Compound & Space group & System & Functional & Remark & Result & experiment \\
\hline
Y4C4I3Br & - & two-dimensional structure & PBE & - & enthalpy of formation -1.0 eV per atom & - \\
MnBi2Se2Te2 & - & substitutional Ge impurity at the Bi site (Ge_{Bi}) in a sheet, 1 in every 8 substituted & PBE & - & unit-cell edge length a 4.173 Å; distance between the outermost atomic planes 10.81 Å; mean dopant–neighbour distance over the 3 closest atoms 2.670 Å; change in the in-plane area per atom -2.766 % & - \\
K2NiF4-type Ba2SnO4 & - & - & HSE06@PBE & - & computed E_gap 4.8 eV & - \\
Cu3In2AlO6 & C2/m, no. 12 & neutral vacancy on the Cu sublattice (V_{Cu}) (4-fold site), cell size N_atoms = 36 & LDA & - & computed largest energy gap near the Fermi level 0.894 eV; computed energy separation between the highest filled and lowest empty states 0.000 eV & - \\
Cu2SnBi & P-6m2, no. 187 & neutral Bi-on-Cu antisite defect (Bi_{Cu}), cell size N_atoms = 32 & SCAN & - & electronic DOS in a window of about ±0.4 eV centered on the Fermi energy 0.322 states/eV per atom & - \\
stannite Cu2CdGeSe4(100) slab & I-42m, no. 121 & 11.5 Å slab & PBEsol & - & surface energy γ 0.7 J m⁻² & - \\
Al3N2As(100) slab & Imm2, no. 44 & 8.2 Å slab & PBE+D3(BJ) & - & ionization potential 5.1 eV & - \\
hexagonal ZnTe(11-20) slab & P63mc, no. 186 & 8.6 Å slab & HSE06@PBE & - & CBM depth below vacuum 2.9 eV & ZnTe (cubic, F-43m): electron affinity = 3.53 eV (298 K) \\
RuPtRh2Ni2 & C2/m & - & PBE & doubtful: it includes the strain energy of another functional's geometry & enthalpy of formation 0.1 eV per atom & - \\
ordered Ga0.5Al0.5Sb(010) slab & Pmc21, no. 26 & 7.6 Å slab & PBE & - & surface energy γ 0.5 J m⁻² & - \\
SnSi2Ge3(100) slab & Pmn21, no. 31 & H-terminated 6.2 Å slab & rev-vdW-DF2 & doubtful: it includes the strain energy of another functional's geometry & γ (relative to bulk and molecular H2) 0.397 J m⁻² & - \\
rock-salt AgCl & - & - & PBEsol & - & average electronic part of the relative permittivity 5.469; directionally averaged long-wavelength refractive index 2.339; signed birefringence (nε − nω) 0.000 & electronic permittivity = 3.97, refractive index = 2.07 (chlorargyrite, at 589 nm, cubic) \\
LiSrIn3P4 & P-43m, no. 215 & - & PET-OMat-S (machine-learned potential) & - & enthalpy of formation -0.4 eV per atom & - \\
GeHfSiN4 & Pm, no. 6 & - & PBEsol & - & atomic volume 13 Å3/atom & - \\
BaTe & - & (110) film, about 10 Å thick, with Cd for the outermost Ba & LDA & - & ionization potential 5.9 eV & - \\
ordered Ta1.5Nb0.5O5 & Pm, no. 6 & - & SevenNet-0+D3(BJ) (machine-learned potential) & doubtful: it relaxed to a cell whose proportions differ from the given one's by over 8% & enthalpy of formation -2.7 eV per atom & - \\
CdSnGe2Te2 & R3m & neutral Sn-on-Te antisite (next to 3 Cd), 24-atom cell & PBE+D3(BJ) & - & average outward breathing displacement of the defect's nearest neighbours 0.446 Å; maximum atomic displacement in the host lattice 1.974 Å & - \\
TiRuO4(010) slab & Cmmm, no. 65 & 9.9 Å slab & PBEsol & doubtful & work function φ 5.6 eV & - \\
ordered Si0.5Ge0.5 & P1, no. 1 & neutral Ge-on-Si antisite defect (Ge_{Si}) (site 1 of 5), 30-atom simulation cell, Si-rich chemical potentials & r2SCAN & doubtful: it includes the strain energy of another functional's geometry & energy of formation 0.0 eV & - \\
Li2ZrN2(10-11) slab & P-3m1, no. 164 & 7.5 Å slab & HSE06@PBE & - & CBM depth below vacuum 1.9 eV & - \\
Sr4Bi2O & I4/mmm, no. 139 & - & PBE & - & enthalpy of formation -1.5 eV per atom & - \\
CdCl2 & R-3m, no. 166 & two-dimensional structure, 2 layers thick & PBE+D3 & - & CBM depth below vacuum 4.3 eV & - \\
ReSTe(001) slab & F-43m, no. 216 & 15.1 Å slab & PBE & doubtful: it includes the strain energy of another functional's geometry & surface energy γ 0.4 J m⁻² & - \\
SrRh2Ge2(101) slab & I4/mmm, no. 139 & 3.9 Å slab & PBE & - & computed E_gap 0.0 eV & - \\
Bi2SbTe3 & P3m1, no. 156 & neutral Te-on-Sb antisite defect (Te_{Sb}) (3-fold site), cell size N_atoms = 36 & PBE+D3(BJ) & - & average outward breathing displacement of the defect's nearest neighbours 0.119 Å; maximum atomic displacement in the host lattice 0.125 Å & - \\
tetragonal YOCl(100) slab & - & 9.8 Å slab & LDA & - & CBM depth below vacuum 1.7 eV & - \\
CaAl2Si2-type BaCd2As2(10-11) slab & - & 13.9 Å slab & HSE06@PBE & - & CBM depth below vacuum 3.7 eV & - \\
VCo2Sn & Fm-3m & - & RPBE & - & magnetization M 0.8 Bohr magnetons per atom & saturation moment per atom = 0.302 μB (L2_1 Heusler) \\
CuCrS2(11-20) slab & R3m, no. 160 & 3.5 Å slab & HSE06 & - & work function φ 5.5 eV & - \\
TiFeSb & F-43m, no. 216 & - & RPBE & - & electronic DOS in a window of about ±0.4 eV centered on the Fermi energy 0.864 states/eV per atom; spin polarization P close to the Fermi level -62.85 %; largest atomic spin magnetic moment 1.304 Bohr magnetons & - \\
Mg2HgZnSe4 & Cm & (010) surface, 4.2 Å film & PBEsol & - & ionization potential 6.1 eV & - \\
MgZn5O6 & P31m, no. 157 & - & PBE+D3(BJ) & - & effective mass of electrons 0.18 mₑ & - \\